WMoSe4 in Pmmn, -1.5% uniaxial strain along [001] by PBE+D3(BJ) => mean atomic volume 19.6 Å^3/atom
GaIn<sub>5</sub>P<sub>6</sub> in Pm, #6, -4.5% uniaxial strain along [010] by LDA => mean atomic volume 23.4 Å^3/atom
TaWN2 in Pmm2 by PW91 => electronic density of states near the Fermi level (within about 0.2 eV) 0.404 states/eV per atom, mean magnitude of the group velocity on the Fermi surface 5.017 10⁵ m/s
BaCuO<sub>4</sub>Zr in I4mm, #107, at 4 GPa by PBEsol => mean atomic volume 13.0 Å^3/atom
Ag6ZnIn in P4/mmm by PBE => electronic density of states near the Fermi level (within about 0.2 eV) 0.298 states/eV per atom
Al<sub>3</sub>AsP<sub>2</sub> in I-4m2, #119 by r2SCAN => mean atomic volume 21.2 Å^3/atom
GeO<sub>4</sub>Si in Cmmm, #65, +1.5% biaxial strain in the (001) plane by LDA => ε(0) 12.9
AuNaO<sub>8</sub>Re<sub>2</sub> in I-4, #82 by r2SCAN => average electron effective mass 0.83 m_e
zinc-blende InSb in F-43m, +2.4% uniaxial strain along [111] by PET-MAD-S 1.6 (machine-learned potential) => mean atomic volume 35.4 Å^3/atom; vs experiment: unstrained InSb (F-43m): volume = 34.12 Å³/atom (diffraction)
AgGaTe2 in Aem2 by PBEsol => total energy with respect to the I-42d-ordered phase 30.19 meV/atom
CaCuAlSb2 in P3m1 by PBEsol => length of lattice vector a 4.389 Å, lattice parameter c 7.574 Å, ρ<sub>calc</sub> 4.918 g/cm³, mean nearest-neighbour distance 2.693 Å, minimum first-shell distance around Sb 2.548 Å, longest Sb–neighbour distance in the first coordination sphere 2.733 Å
YGe2TaO6 in Fm-3m, on the lattice of ScGe2TaO6 by PBE => average electron effective mass 0.27 m_e
CdMgTe<sub>2</sub> in I-42d, #122 by r²SCAN+D3(BJ) => computed lowest direct band-gap energy E<sub>dir</sub> 2.170 eV
PbSi<sub>6</sub>Sn in P-42m, #111, on the lattice of SnGeSi6 by PBE => mean nearest-neighbour distance 2.398 Å, ⟨d<sub>NN</sub>⟩ (Pb site, 4-fold coordination) 2.567 Å
PZT 50/50 in P4mm, #99, -3% biaxial strain in the (100) plane, other dimensions held by GLLB-SC => computed band gap E<sub>g</sub> 4.02 eV
AsPTa<sub>2</sub> in Imm2, #44, -2% biaxial strain in the (001) plane by r2SCAN => longest P–neighbour distance in the first coordination sphere 2.527 Å, strain component in the direction normal to (001) 2.005 %
O<sub>4</sub>TiV in P2<sub>1</sub>/c, #14, -0.8% uniaxial strain along [100] by LDA => magnetization M 0.16 μ_B/atom
hexagonal cadmium telluride by PBE+D3(BJ) => mean atomic volume 34.6 Å^3/atom; vs experiment: CdTe (F-43m): volume = 34.01 Å³/atom (diffraction)
MgO<sub>2</sub>Zn in P3m1, #156, +2% biaxial strain in the (10-10) plane by PBEsol => computed band gap E<sub>g</sub> 1.52 eV; vs experiment: MgO2Zn (alloy, P63mc): band gap = 4.5 eV (film)
chalcopyrite silver indium diselenide, +1% biaxial strain in the (001) plane by PBEsol (remark: without LO-TO splitting) => top zone-centre optical mode 203 1/cm; vs experiment: unstrained AgInSe2 (I-42d): highest zone-centre phonon = 219 cm⁻¹ (single crystal, polarised far-infrared reflectivity at room temperature)
Au<sub>2</sub>CoNiSn<sub>4</sub> in P2/m, #10, +2% biaxial strain in the (100) plane by r2SCAN => mean atomic volume 19.9 Å^3/atom
GaInO<sub>3</sub> in I4/mcm, #140 by PBEsol => mean atomic volume 10.8 Å^3/atom; vs experiment: GaInO3 (P63/mmc): volume = 11.42 Å³/atom (diffraction)
BInPSb in R3m, #160 by r2SCAN => elastic constant C<sub>33</sub> 189.0 GPa, elastic constant C<sub>44</sub> 40.11 GPa, isotropic Poisson ratio (VRH) 0.235, Vickers hardness H<sub>V</sub> from an empirical formula 7.452 GPa, polycrystalline P-wave velocity 5.200 km s⁻¹, polycrystalline transverse sound velocity 3.060 km s⁻¹
bismuth trisulfide, nanosheet, -2% biaxial strain in its plane by PBEsol => average electron effective mass 0.15 m_e
Be<sub>3</sub>Na<sub>2</sub>S<sub>4</sub> in P-6m2, #187, -1.2% biaxial strain in the (0001) plane by PBEsol => relative permittivity ε<sub>r</sub> (electronic contribution, averaged over directions) 3.867, direction-averaged n(0) 1.966, Δn (n<sub>e</sub> − n<sub>o</sub>) -0.342
B2 MgY in Pm-3m by WC => electronic density of states near the Fermi level (within about 0.2 eV) 1.242 states/eV per atom, mean magnitude of the group velocity on the Fermi surface 2.912 10⁵ m/s
Al<sub>2</sub>Ga<sub>4</sub>P<sub>5</sub>Sb in Pm, #6 by GFN1-xTB (tight binding) => mean atomic volume 22.8 Å^3/atom
Al<sub>3</sub>Cu<sub>2</sub> in R-3m, #166 by PBEsol => ρ<sub>calc</sub> 4.961 g/cm³, mean nearest-neighbour distance 2.556 Å, length of lattice vector a 2.803 Å, lattice parameter c 30.70 Å, ⟨d<sub>NN</sub>⟩ (Cu site, 12-fold coordination) 2.683 Å
WMo2ReS8 in P3m1, -1% biaxial strain in the (0001) plane by PBE+D3(BJ) => mean atomic volume 16.9 Å^3/atom
B2 CoAl in Pm-3m by r2SCAN => mean atomic volume 11.2 Å^3/atom
NbSi<sub>4</sub>W in C2/m, #12, -3% biaxial strain in the (001) plane by PBEsol => mean atomic volume 13.4 Å^3/atom
HgV3O7 in R-3 by PBE+U => largest atomic spin magnetic moment 1.000 μB